r2SCAN meta-GGA predicts that ordered Cd0.6Zn0.4Te (I-4m2, No. 119) has a lattice constant a of 4.495 Å and a lattice constant c of 32.13 Å.
r2SCAN meta-GGA gives Mg at the Ag position (4-fold site) in Ag6GeSO8 (I41/amd, No. 141) (site fraction 1/12) a substitution energy of -3.9 eV.
optB86b-vdW predicts that As at the Si position (10-fold site) in moly disilicide (Pnma, No. 62) (site fraction 1/16) has a density of states within about 0.4 eV of the Fermi level of 0.135 states/eV per atom.
GGA-PBEsol gives a neutral Co vacancy defect (site 3 of 3) in WRhCo2 (Amm2, No. 38) (supercell of 32 atoms) a mean outward shift of the defect site's first shell of neighbours of -0.011 Å and a largest shift of a host atom of 0.072 Å.
mBEEF predicts that the TiCoAl(001) surface (Cmcm, No. 63) (d_slab = 6.0 Å) (remark: doubtful: it includes the strain energy of another functional's geometry) has a surface energy of 2.1 J/m2.
r2SCAN meta-GGA gives L12 UIn3 a density of states within about 0.4 eV of the Fermi level of 0.492 states/eV per atom and a largest spin moment on one atom of 2.508 μB. As measured, it has an ordered moment of 1 μB (for U).
GGA-PBEsol predicts that Cr at the Ca position in CaGe2O5 (P-1, No. 2) (site fraction 1/4) has a net spin moment of the cell of 3.932 μB and a largest spin moment on one atom of 3.150 μB.
r2SCAN+rVV10 predicts that the ordered CdS0.8Se0.2(100) surface (I-4, No. 82) (d_slab = 4.6 Å) has an electron affinity of 4.6 eV.
GGA-PBEsol gives B at the C position (next to 3 Hf and 3 W) in Hf2Nb2WC5 (R3m, No. 160) (site fraction 1/20) a substitution energy of 0.1 eV.
HSE06 hybrid DFT predicts that the (001) surface of MoIr2 (I41/amd) (5.8 Å film) has a density of states within about 0.2 eV of the Fermi level of 0.834 states/eV per atom.
r2SCAN+SOC gives Zr4Au4AlGa3 (P-43m, No. 215) a volume of 20 Å³/atom.
rev-vdW-DF2 gives rock-salt columbium carbide a calculated band gap of 0.0 eV. When it is measured, the band gap is 0 eV (a metal, no gap).
GGA-PBEsol gives Sc5Ga2N7 (C2/m, No. 12) a volume of 11 Å³/atom.
r2SCAN meta-GGA predicts that Se at the P position (site 2 of 2) in Al2NP (P3m1, No. 156) (site fraction 1/8) has a calculated widest gap near the Fermi level of 0.367 eV and a calculated gap between filled and empty levels of 0.000 eV.
GGA-PBEsol predicts that O substituting for N (next to 3 In, 1 Sc and 2 Y) in YScInN3 (P2/m) (1 in 12) has a substitution energy of -2.6 eV.
GGA-PBEsol predicts that neutral Rh on the Cu site in CuRhF6 (R-3, No. 148) (supercell of 32 atoms) has a calculated widest gap near the Fermi level of 0.561 eV and a calculated gap between filled and empty levels of 0.000 eV.
PET-OMat-S (machine-learned potential) predicts that Pt2CoNiAl6 (Pm, No. 6) has a transverse speed of sound in a polycrystal of 3.096 km/s and an elastic Debye temperature of 416.0 K.
GGA-PBEsol predicts that the Sc2ZrN2(11-20) surface (R-3m, No. 166) (d_slab = 6.4 Å) has a surface energy of 2.2 J/m2.
r2SCAN+rVV10 gives the YIr3(100) surface (C2/m, No. 12) (d_slab = 8.6 Å) a surface energy of 2.4 J/m2.
BLYP predicts that Ni6Cu5Al (Immm, No. 71) has a density of states within about 0.4 eV of the Fermi level of 1.037 states/eV per atom.
HISS gives the (100) surface of MgSnN2 (Pna21) (14.8 Å film) an ionization energy of 5.7 eV.
HSE06 hybrid DFT gives ZrTiB (Cm, No. 8) a density of states within about 0.4 eV of the Fermi level of 0.515 states/eV per atom, a shear modulus (Hill average) of 91.00 GPa, a Young's modulus (Hill average) of 225.9 GPa, a highest zone-centre vibration of the computed cell of 722.0 cm⁻¹, an energy of mixing from Zr2B and Ti2B in the C2/m structure of 62.67 meV/atom and a Poisson's ratio (Hill average) of 0.241.
r2SCAN+rVV10 gives Fe at the Ge position in Cr3Ge (Pm-3n, No. 223) (site fraction 1/8) a density of states within about 0.4 eV of the Fermi level of 0.721 states/eV per atom, a spin polarisation near the Fermi level of -1.58 %, a net spin moment of the cell of 3.303 μB and a largest spin moment on one atom of 2.558 μB.
r2SCAN meta-GGA gives neutral Ru on the Sn site in ZrRu2Sn (P4/mmm, No. 123) (supercell of 32 atoms) a calculated gap between filled and empty levels of 0.000 eV.